Simulation summary

* normal spinel MgAl<sub>2</sub>O<sub>4</sub>: DFT-PBEsol (remark: without LO-TO splitting) top zone-centre optical mode 746 cm-1 [measured: highest zone-centre phonon 768 cm⁻¹ (cubic spinel, single crystal, confocal Raman)]
* LaSO (space group Cmce, orthorhombic): DFT-r2SCAN (remark: without LO-TO splitting) top zone-centre optical mode 503 cm-1 [measured: highest zone-centre phonon 498 cm⁻¹ (powder, Raman)]
* 3R graphite (C), (0001) biaxial strain, ε = +2%: rev-vdW-DF2 (remark: without LO-TO splitting) top zone-centre optical mode 1440 cm-1 [measured: unstrained C (diamond, Fd-3m): highest zone-centre phonon 1332 cm⁻¹ (single crystal, Raman)]
* Bi<sub>3</sub>InSeTe<sub>5</sub> (space group Cm, monoclinic): PET-OMAD-S (machine-learned potential) (remark: without LO-TO splitting) top zone-centre optical mode 148 cm-1
* ScTaO<sub>4</sub> (space group Pnc2, orthorhombic), uniaxial strain ε = -1.6% along [001]: DFT-PBEsol (remark: without LO-TO splitting) top zone-centre optical mode 845 cm-1
* AgCrWS4 (space group P2/m): MACE-MPA-0 (machine-learned potential) (remark: without LO-TO splitting) top zone-centre optical mode 356 cm-1
* ordered Sc<sub>0.75</sub>Al<sub>0.25</sub>N (space group I4/mmm, tetragonal): DFT-PBEsol (remark: without LO-TO splitting) top zone-centre optical mode 596 cm-1
* In<sub>2</sub>Al<sub>2</sub>AsSb<sub>3</sub> (space group Pmm2, orthorhombic), (100) biaxial strain, ε = +1.6%: DFT-r2SCAN (remark: without LO-TO splitting) top zone-centre optical mode 324 cm-1
* Cs<sub>2</sub>NiAuF<sub>6</sub> (space group Fm-3m, cubic): CHGNet 0.3.0 (machine-learned potential) (remark: without LO-TO splitting) top zone-centre optical mode 450 cm-1
* Hg<sub>6</sub>ZnSeTe<sub>6</sub> (space group R3m, rhombohedral): PET-OMAD-S (machine-learned potential) (remark: without LO-TO splitting) top zone-centre optical mode 180 cm-1
* B2 YZn (space group Pm-3m), +1% biaxial strain in the (111) plane: PET-MAD-S 1.6 (machine-learned potential) (remark: without LO-TO splitting) top zone-centre optical mode 146 cm-1
* wurtzite GaAs (space group P63mc), -2.4% uniaxial strain along [1-100]: PBEsol+D3(BJ) (remark: without LO-TO splitting) top zone-centre optical mode 282 cm-1 [measured: GaAs (P63mc): highest zone-centre phonon 267 cm⁻¹ (nanostructure, Raman scattering at room temperature)]
* ordered Hf<sub>0.5</sub>Zr<sub>0.5</sub>O<sub>2</sub> (space group Cmmm, orthorhombic), sheared by +4.5% between the [100] and [010] axes: SevenNet-l3i5+D3(BJ) (machine-learned potential) (remark: without LO-TO splitting) top zone-centre optical mode 774 cm-1
* 2H-MoTe<sub>2</sub>, (0001) biaxial strain, ε = +1%: rev-vdW-DF2 (remark: without LO-TO splitting) top zone-centre optical mode 283 cm-1 [measured: unstrained MoTe2 (P63/mmc): highest zone-centre phonon 290 cm⁻¹ (micro-Raman)]
* MoAlN (space group P4/nmm): PET-MAD-S 1.6 (machine-learned potential) (remark: without LO-TO splitting) top zone-centre optical mode 621 cm-1
* LuGaSb (space group Imma): MACE-MPA-0 (machine-learned potential) (remark: doubtful: it relaxed to a cell whose proportions differ from the given one's by over 8%; without LO-TO splitting) top zone-centre optical mode 265 cm-1
* ordered Al<sub>0.75</sub>In<sub>0.25</sub>Sb (space group P-43m, cubic): DFT-PBE (remark: without LO-TO splitting) top zone-centre optical mode 311 cm-1
* MnRhNiPb (space group F-43m, cubic): PET-OMat-S (machine-learned potential) (remark: without LO-TO splitting) top zone-centre optical mode 177 cm-1
* Na<sub>2</sub>Pt (space group P6<sub>3</sub>/mmc, hexagonal), (10-10) biaxial strain, ε = +1.5%: DFT (LDA) (remark: without LO-TO splitting) top zone-centre optical mode 234 cm-1
* cubic NbC: DFT-r2SCAN (remark: without LO-TO splitting) top zone-centre optical mode 511 cm-1 [measured: zone-centre TO phonon 17 THz (zone-centre optical mode, TO and LO not distinguished)]
* ordered K<sub>0.5</sub>Na<sub>0.5</sub>H (space group P4/mmm, tetragonal), sheared by +4.5% between the [110] and [001] axes: PET-OMat-S (machine-learned potential) (remark: without LO-TO splitting) top zone-centre optical mode 796 cm-1
* half-Heusler MgAuSn, P = 4.5 GPa: PET-MAD-S 1.6 (machine-learned potential) (remark: without LO-TO splitting) top zone-centre optical mode 238 cm-1
* HfZr<sub>2</sub>CrN<sub>4</sub> (space group C2/m, monoclinic): PET-OMat-S (machine-learned potential) (remark: without LO-TO splitting) top zone-centre optical mode 570 cm-1
* Cd<sub>2</sub>HgZnS<sub>4</sub> (space group Cm, monoclinic): PET-OMat-S (machine-learned potential) (remark: without LO-TO splitting) top zone-centre optical mode 309 cm-1
* BAlN2 (space group P-4m2): DFT-PBE (remark: without LO-TO splitting) top zone-centre optical mode 927 cm-1
* Ba<sub>2</sub>ZrPbO<sub>6</sub> (space group Fm-3m, cubic): DFT-PBEsol (remark: without LO-TO splitting) top zone-centre optical mode 748 cm-1
* SnPbSSe (space group R3m, rhombohedral): DFT-r2SCAN (remark: without LO-TO splitting) top zone-centre optical mode 186 cm-1
* SnC7 (space group P-43m), on the lattice of GeC7: DFT-PBE (remark: without LO-TO splitting) top zone-centre optical mode 1265 cm-1
* ordered In<sub>0.5</sub>Al<sub>0.5</sub>N (space group P3m1, trigonal), (0001) biaxial strain, ε = -0.5%: DFT-PBEsol (remark: without LO-TO splitting) top zone-centre optical mode 712 cm-1
* HfSTe, ultrathin sheet, under an in-plane biaxial strain of +1%: MACE-MPA-0 (machine-learned potential) (remark: without LO-TO splitting) top zone-centre optical mode 256 cm-1
* triclinic Sc8InGaAl2N12 (space group P-1), -3% (001) biaxial strain: DFT-r2SCAN (remark: without LO-TO splitting) top zone-centre optical mode 763 cm-1
* SbNbO4 (space group Pna21), +1% biaxial strain in the (001) plane, other dimensions held: DFT-PBEsol (remark: without LO-TO splitting) top zone-centre optical mode 879 cm-1